Compound, Symmetry, System, measured, Method, Theoretical band gap [eV]
MgZnGa, I4mm, -, -, SCAN+rVV10, 0.00
ZrLi2KCsTe4, "P2, monoclinic", in the unit cell of CsKLi2ZrSe4, -, MS1, 1.70
AlCoRu, "Cmcm, orthorhombic", "+1.6% biaxial strain parallel to (001), zero out-of-plane strain", -, HSE12, 0.00
BiCa2K2As, "P4mm, tetragonal", -, -, DD-r2SCANH, 2.20
CuZnBa2P2, "P-6m2, hexagonal", -, -, HSE06, 0.00
Nb2SrBa3O9, "P-3m1, trigonal", -, -, r²SCAN, 3.46
Cd2SeO, "Cm, monoclinic", -, -, r²SCAN, 0.43
c-boron phosphide, -, "[001], [110] shear strain component = +3%", "unstrained BP (adamantine, F-43m): band gap 2.0 eV (300 K)", HSE06, 1.84
Mg2CdOTe2, "C222, orthorhombic", -, -, GGA-PBEsol, 0.00
CaZrF6, C2/m, -, -, HSE06, 9.32
SnAuCa2, "P4/mmm, tetragonal", -, -, HSE06, 0.00
GeSe (germanium monoselenide), "Pmn21, orthorhombic", -, "GeSe (orthorhombic distorted rocksalt, Pnma): band gap 1.1 eV", optB88-vdW, 0.77
ordered Hg0.5Zn0.5Se0.75Te0.25, "Cm, monoclinic", in the unit cell of Cd2Zn2Se3Te, -, HSEsol, 0.70
BiLa3As2, "Immm, orthorhombic", -, -, HSE06, 0.00
AuYS2, "R-3m, rhombohedral", -, -, HSE06, 2.84
AgCeO, "P4/nmm, tetragonal", -, -, PBEsol+U, 0.00
PdMgSrGe2, "I-4m2, tetragonal", "[100], [001] shear strain component = +4.5%", -, WC, 0.00
ordered Ga0.25Al0.75N, "R3m, rhombohedral", -2% equibiaxial strain in (0001), "Ga0.25Al0.75N (alloy, wurtzite, P63mc): band gap 5.25 eV (film, 300 K, deep-UV photoluminescence)", r²SCAN, 3.37
PbMn3, "Cmcm, orthorhombic", -, -, r²SCAN, 0.00
Ir2ZrCa, "P4/mmm, tetragonal", -4.5% equibiaxial strain in (001), -, HSE06, 0.00
ZrKCs2OCl5, "I4mm, tetragonal", -, -, GW (G0W0 from HSE06), 6.97
Al3AgAs2Te2, "P-4m2, tetragonal", -, -, GGA-PBEsol, 0.80
HZnOF, "Pnma, orthorhombic", -, "HZnOF (Pna21): optical gap 3.25 eV (298 K, indirect transition assumed, UV-Vis Tauc plot)", AM05, 2.88
SrH2PbO2Br2, "Cm, monoclinic", -, -, PBEsol+D3(BJ), 3.01